Li4Sr intermetallic [P63/mmc, hexagonal] by DFT-PBE -> cell volume per atom 27 Å3/atom
CrF3 (chromic fluoride) [R-3c, rhombohedral], +1.2% (0001) biaxial strain by DFT-PBEsol -> cell volume per atom 12 Å3/atom
Na2CuNbO4 (sodium copper niobium oxide) [P-6m2, hexagonal] by DFT-PBE -> cell volume per atom 14 Å3/atom
RuW7 intermetallic [Im-3m, cubic], under uniaxial strain of +1.6% in the [111] direction by DFT (r2SCAN) -> cell volume per atom 16 Å3/atom
Ba2Ge (barium germanide) [Pnma, orthorhombic], under uniaxial strain of -1% in the [100] direction by DFT-PBE -> cell volume per atom 40 Å3/atom; vs experiment: unstrained Ba2Ge (Pnma): volume = 38.42 Å³/atom (diffraction)
graphite (carbon) [P63/mmc, hexagonal], +2% (0001) biaxial strain by rVV10 -> cell volume per atom 9 Å3/atom; vs experiment: unstrained C (P63/mmc): volume = 8.82 Å³/atom (diffraction)
MoGeO4 [I-4m2, tetragonal] by PET-OMAD-S (machine-learned potential) -> cell volume per atom 12 Å3/atom
HgZnSe2 (mercury zinc selenide) [P3m1, trigonal], -0.8% (0001) biaxial strain by Stillinger-Weber (force field) -> cell volume per atom 25 Å3/atom